First-principles data

Formula  Space group  Case  Functional  Remark  Result  lab value
TiTa  P-6m2  -  PBE  -  density of states N(E) averaged over approximately EF ± 0.2 eV 1.536 states/eV per atom; mean carrier speed at the Fermi energy 3.049 10⁵ m/s  -
rock-salt TiN  Fm-3m  -  LDA  -  density of states N(E) averaged over approximately EF ± 0.2 eV 0.422 states/eV per atom; mean carrier speed at the Fermi energy 7.051 10⁵ m/s  -
Ti3Co3Ge2Si  P-62m  (0001)-plane biaxial strain: -0.5%  LDA  doubtful: the average over energy may be far from the value at the Fermi level itself, and can even change the other way  density of states N(E) averaged over approximately EF ± 0.2 eV 0.885 states/eV per atom  -
fcc calcium  -  pressurized to 2 GPa  vdW-DF-cx  -  density of states N(E) averaged over approximately EF ± 0.2 eV 1.144 states/eV per atom  -
BaSrZrNbO6  P4mm  (100)-plane biaxial strain: -2.4%  LDA  -  density of states N(E) averaged over approximately EF ± 0.2 eV 0.202 states/eV per atom  -
NbMoSe4  Cm  +1.5% uniaxial strain along [100]  r²SCAN+D3(BJ)  -  density of states N(E) averaged over approximately EF ± 0.2 eV 0.537 states/eV per atom; E_strain 0.496 meV per atom; uniaxial stress (+ tensile, − compressive) 0.662 GPa  -
alpha-Sn  Fd-3m  +3% uniaxial strain along [111]  PBEsol  -  density of states N(E) averaged over approximately EF ± 0.2 eV 0.082 states/eV per atom; E_strain 5.409 meV per atom; uniaxial stress (+ tensile, − compressive) 1.884 GPa  -
NiFe  R-3m  -  LDA  -  density of states N(E) averaged over approximately EF ± 0.2 eV 1.169 states/eV per atom; mean carrier speed at the Fermi energy 3.098 10⁵ m/s; spin polarization P close to the Fermi level -23.27 %; maximum spin magnetic moment on a single atom 2.185 μ_B  NiFe (alloy, Fm-3m): ordered moment = 2.6 μB (for Fe, neutron diffuse scattering)
Pt2Sn3  P63/mmc  -  PBE  -  density of states N(E) averaged over approximately EF ± 0.2 eV 0.359 states/eV per atom  -
CuZr  Pm-3m  -  LAK  -  density of states N(E) averaged over approximately EF ± 0.2 eV 1.563 states/eV per atom; mean carrier speed at the Fermi energy 2.494 10⁵ m/s  -
VRe3  Cmmm  -  PBE  -  density of states N(E) averaged over approximately EF ± 0.2 eV 0.914 states/eV per atom; mean carrier speed at the Fermi energy 5.279 10⁵ m/s  -
Al4SbN3  Cm  -  optB88-vdW  -  density of states N(E) averaged over approximately EF ± 0.2 eV 0.255 states/eV per atom  -
GdYTe2  P-6m2  (11-20) plane strained biaxially by +2.4%, remaining dimensions unchanged  PBEsol  doubtful  density of states N(E) averaged over approximately EF ± 0.2 eV 1.254 states/eV per atom; spin polarization P close to the Fermi level -44.32 %  -
Zr4AlPb  P-6m2  -  PBEsol  -  density of states N(E) averaged over approximately EF ± 0.2 eV 0.831 states/eV per atom  -
Ge2MnTe4  -  isolated sheet  PBEsol  -  density of states N(E) averaged over approximately EF ± 0.2 eV 0.387 states/eV per atom; spin polarization P close to the Fermi level 27.02 %; maximum spin magnetic moment on a single atom 3.627 μ_B  -
beta-MoGe2  I4/mmm  +1% biaxial strain in the (001) plane  PBEsol  -  density of states N(E) averaged over approximately EF ± 0.2 eV 0.241 states/eV per atom; mean carrier speed at the Fermi energy 3.924 10⁵ m/s; E_strain 3.434 meV per atom; mean biaxial stress (tension positive) 3.693 GPa  -
ordered Hf0.25Zr0.75C  P4/mmm  (001)-plane biaxial strain: +0.5%  PBE  -  density of states N(E) averaged over approximately EF ± 0.2 eV 0.146 states/eV per atom  -
HfTiGe2Si2  C2  under uniaxial strain of -1.6% in the [001] direction  SCAN  -  density of states N(E) averaged over approximately EF ± 0.2 eV 0.323 states/eV per atom  -
Au2In  P63/mmc  pressurized to 10 GPa  PBE+D3(BJ)  -  density of states N(E) averaged over approximately EF ± 0.2 eV 0.225 states/eV per atom  -
LaCu2Si2  I4/mmm  under uniaxial strain of +3% in the [110] direction  PBEsol  -  density of states N(E) averaged over approximately EF ± 0.2 eV 0.288 states/eV per atom; E_strain 6.251 meV per atom  -
AuNiCu4Ga4  P4mm  -  PBE  doubtful: the k-mesh, or the interpolation on it, may be too coarse  density of states N(E) averaged over approximately EF ± 0.2 eV 0.356 states/eV per atom  -
SnIn2Se4  -  isolated sheet  LDA (VWN)  -  density of states N(E) averaged over approximately EF ± 0.2 eV 0.269 states/eV per atom  -
cupric oxide  P63mc  -  LDA (VWN)  -  density of states N(E) averaged over approximately EF ± 0.2 eV 1.152 states/eV per atom; mean carrier speed at the Fermi energy 2.235 10⁵ m/s  -
InBP2  P-6m2  -  r²SCAN+SOC  doubtful  density of states N(E) averaged over approximately EF ± 0.2 eV 0.184 states/eV per atom  -